Simulation summary

When TiC (Fm-3m) at ambient pressure is measured, the volume is 10.13 Å³/atom (diffraction). DFT (r2SCAN) gives rock-salt TiC (Fm-3m) (under 6 GPa pressure) a mean atomic volume of 9.9 Å^3/atom. PBE+U gives rhombohedral Cr3Co3O8 (R-3m) a mean atomic volume of 10.5 Å^3/atom. PET-OMAD-S (machine-learned potential) predicts that trigonal Cd2HgSe3 (P3m1) has a mean atomic volume of 28.4 Å^3/atom. DFT (PBEsol) predicts that orthorhombic CoNi3Si8 (Cmmm) has a mean atomic volume of 12.8 Å^3/atom. SevenNet-0 (machine-learned potential) gives K2WCl6 (Fm-3m) (-1% biaxial strain in the (001) plane) a mean atomic volume of 28.1 Å^3/atom. DFT (LDA) gives InGa3N3Sb (P3m1) a mean atomic volume of 15.1 Å^3/atom. SCAN predicts that trigonal LaLuO3 (P3m1) has a mean atomic volume of 14.3 Å^3/atom. AM05 gives hexagonal RuPt (P-6m2) (under 2 GPa pressure) a mean atomic volume of 14.0 Å^3/atom. In experiments on unstrained Si3N4 (P31c), the volume is 10.49 Å³/atom (diffraction). GFN1-xTB (tight binding) gives α-Si3N4 (P31c) (biaxially strained by +1% in the (0001) plane) a mean atomic volume of 11.6 Å^3/atom. AM05 gives tetragonal Al3As2Sb (I-4m2) (-1.5% [001] uniaxial strain) a mean atomic volume of 24.9 Å^3/atom. SevenNet-l3i5 (machine-learned potential) predicts that monoclinic LaYTa2O8 (C2) (biaxially strained by -2.4% in the (100) plane) has a mean atomic volume of 13.0 Å^3/atom. PET-OMat-S (machine-learned potential) predicts that In4PAs3 (P-43m) has a mean atomic volume of 28.8 Å^3/atom.